When Sc2Fe3Os [P6_3/mmc] is calculated with DFT (r2SCAN), the maximum magnetic moment on an individual atom is 2.60 μ_B, the magnetization is 0.79 T, the modulus of the electron spin polarization P(E_F) is 1 % and the energy gain of the FM state over the most stable alternative spin configuration is 28 meV per magnetic atom.

We ran r2SCANh on Zn7MnIn16O32 [P-43m] (remark: the magnetic order is undecided) and found that its maximum magnetic moment on an individual atom is 4.13 μ_B and its magnetization is 0.08 T.

When Sc3Co2Si3 [Cmcm] is calculated with DFT (r2SCAN) (remark: the magnetic order is undecided), the maximum magnetic moment on an individual atom is 0.87 μ_B, the magnetization is 0.00 T, the modulus of the electron spin polarization P(E_F) is 0.00 % and the energy gain of the FM state over the most stable alternative spin configuration is -4 meV per magnetic atom.

When Co2RuSi2 [Pmma] is calculated with DFT (r2SCAN) (remark: the magnetic order is undecided), the maximum magnetic moment on an individual atom is 0.87 μ_B, the magnetization is 0.34 T, the modulus of the electron spin polarization P(E_F) is 34 % and the energy gain of the FM state over the most stable alternative spin configuration is 1 meV per magnetic atom.

When LaPdSn [P6_3/mmc] is calculated with DFT (r2SCAN), the maximum magnetic moment on an individual atom is 0.11 μ_B, the magnetization is 0.07 T, the modulus of the electron spin polarization P(E_F) is 27 % and the energy gain of the FM state over the most stable alternative spin configuration is 5 meV per magnetic atom.

We ran HSEsol on Ca4Zr3V8TcO32 [Fmm2] (remark: the magnetic order is undecided) and found that its maximum magnetic moment on an individual atom is 1.73 μ_B and its magnetization is 0.06 T.

We ran r2SCAN+rVV10 on Cu2MnSiTe4 [I-42m] and found that its maximum magnetic moment on an individual atom is 4.34 μ_B, its magnetization is 0.00 T and its energy gain of the FM state over the most stable alternative spin configuration is -9 meV per magnetic atom.

We ran r2SCAN+U+rVV10 on Y2Mn2O7 [Fd-3m] and found that its maximum magnetic moment on an individual atom is 2.69 μ_B, its magnetization is 0.58 T and its energy gain of the FM state over the most stable alternative spin configuration is 5 meV per magnetic atom. When it is measured, the saturation moment per atom is 0.4818 μB (powder, 5 K, magnetization versus field).

We ran DFT-PBEsol on Y2Ge [P-62m] (remark: the magnetic order is undecided) and found that its maximum magnetic moment on an individual atom is 0.16 μ_B, its magnetization is 0.00 T, its modulus of the electron spin polarization P(E_F) is 0.00 % and its energy gain of the FM state over the most stable alternative spin configuration is -1 meV per magnetic atom.

When Ca4MnF10 [I4/m] is calculated with r2SCAN+U (remark: the magnetic order is undecided), the maximum magnetic moment on an individual atom is 4.44 μ_B, the magnetization is 0.30 T and the energy gain of the FM state over the most stable alternative spin configuration is 0.0 meV per magnetic atom.

When ZnNiSi2O6 [C2/c] is calculated with hybrid DFT (HSE06) (remark: the magnetic order is undecided), the maximum magnetic moment on an individual atom is 1.73 μ_B, the magnetization is 0.00 T and the energy gain of the FM state over the most stable alternative spin configuration is -1 meV per magnetic atom.

When TmCrO4 [I4_1/amd] is calculated with DFT (r2SCAN) (remark: 4f moments left out), the maximum magnetic moment on an individual atom is 0.81 μ_B, the magnetization is 0.15 T and the energy gain of the FM state over the most stable alternative spin configuration is 17 meV per magnetic atom.

When Li2VO3 [Cmcm] is calculated with r2SCAN+U (remark: the magnetic order is undecided), the maximum magnetic moment on an individual atom is 0.74 μ_B, the magnetization is 0.00 T and the energy gain of the FM state over the most stable alternative spin configuration is 0.0 meV per magnetic atom.

We ran hybrid DFT (HSE06) on Zn2FeV3O11 [P-1] and found that its maximum magnetic moment on an individual atom is 3.97 μ_B, its magnetization is 0.00 T and its energy gain of the FM state over the most stable alternative spin configuration is -7 meV per magnetic atom.

We ran DFT (r2SCAN) on Ag16Cu8MoP7Se32 [P1] (remark: the magnetic order is undecided) and found that its maximum magnetic moment on an individual atom is 0.68 μ_B, its magnetization is 0.01 T and its energy gain of the FM state over the most stable alternative spin configuration is 0.0 meV per magnetic atom.

When Ba4TiIrO8 [Cmmm] is calculated with DFT (r2SCAN), the maximum magnetic moment on an individual atom is 0.45 μ_B, the magnetization is 0.00 T and the energy gain of the FM state over the most stable alternative spin configuration is -1 meV per magnetic atom.

When La8Cu7CrO24 [Pm-3m] is calculated with r2SCAN+U (remark: the magnetic order is undecided), the maximum magnetic moment on an individual atom is 1.63 μ_B, the magnetization is 0.08 T and the modulus of the electron spin polarization P(E_F) is 53 %.

We ran r2SCAN+U on rutile CrO2 [P42/mnm] and found that its maximum magnetic moment on an individual atom is 1.91 μ_B, its magnetization is 0.82 T, its modulus of the electron spin polarization P(E_F) is 100 % and its energy gain of the FM state over the most stable alternative spin configuration is 167.3 meV per magnetic atom. Experiment gives CrO2 (P42/mnm) a saturation magnetisation of 0.65 T (293 K).

When Ti16Fe15As [Fm-3m] is calculated with DFT (r2SCAN), the maximum magnetic moment on an individual atom is 2.05 μ_B, the magnetization is 0.22 T and the modulus of the electron spin polarization P(E_F) is 11 %.

When BaSrGdNbO6 [P2_1] is calculated with r2SCAN+rVV10 (remark: the magnetic order is undecided), the maximum magnetic moment on an individual atom is 6.82 μ_B, the magnetization is 0.55 T and the energy gain of the FM state over the most stable alternative spin configuration is 0.0 meV per magnetic atom.

When GdZnIn [P6_3/mmc] is calculated with DFT (r2SCAN), the maximum magnetic moment on an individual atom is 7.28 μ_B, the magnetization is 1.28 T, the modulus of the electron spin polarization P(E_F) is 1 % and the energy gain of the FM state over the most stable alternative spin configuration is 16 meV per magnetic atom.

When CuMg7Hg8O16 [C2/m] is calculated with r2SCANh (remark: the magnetic order is undecided), the maximum magnetic moment on an individual atom is 0.74 μ_B, the magnetization is 0.03 T and the energy gain of the FM state over the most stable alternative spin configuration is 0.0 meV per magnetic atom.

We ran r2SCAN0 on Sr23Hf4VO32 [Cmmm] (remark: the magnetic order is undecided) and found that its maximum magnetic moment on an individual atom is 2.44 μ_B and its magnetization is 0.03 T.

We ran r2SCAN+U on Al2CrF9 [P-3m1] and found that its maximum magnetic moment on an individual atom is 2.40 μ_B, its magnetization is 0.00 T and its energy gain of the FM state over the most stable alternative spin configuration is -1 meV per magnetic atom.